Calculations on cubic perovskite SrFeO3 in Pm-3m (uniaxial [001] strain of +4.5%) with vdW-DF yield an atomic volume of 12.1 Å^3/atom.

With SevenNet-l3i5 (machine-learned potential), we obtain for RbClF in I4/mmm an atomic volume of 26.2 Å^3/atom.

In the lab, GaN (P63mc) at ambient pressure shows a volume of 11.52 Å³/atom (diffraction). Calculations on zinc-blende GaN in F-43m (at 4 GPa) with LDA yield an atomic volume of 10.9 Å^3/atom.

Calculations on WRu2Zn intermetallic in Fm-3m (at a pressure of 7.5 GPa) with HSE06 yield an atomic volume of 13.6 Å^3/atom.

With r2SCAN-L, we obtain for the thallium cadmium rhodium iodide TlCdRhI6 in P312 an atomic volume of 39.7 Å^3/atom.

With HISS, we obtain for In2CuAg intermetallic in Pm an atomic volume of 19.5 Å^3/atom.

With SCAN+rVV10, we obtain for NbTa2W3 intermetallic in P-3m1 an atomic volume of 16.4 Å^3/atom.

Calculations on Nb3IrPd2 intermetallic in P4/mmm with PET-OMat-S (machine-learned potential) yield an atomic volume of 16.4 Å^3/atom.

Calculations on IrRh2Pt in I-4m2 with SevenNet-0 (machine-learned potential) yield an atomic volume of 14.7 Å^3/atom.

With HSE06, we obtain for SrThF6 in Fm-3m an atomic volume of 25.2 Å^3/atom.

Calculations on SnGe2Si in Pmm2 with WC yield an atomic volume of 24.9 Å^3/atom.

With r²SCAN, we obtain for LaYRu2Co2B4 in C222 (+1.5% uniaxial strain along [100]) an atomic volume of 14.0 Å^3/atom.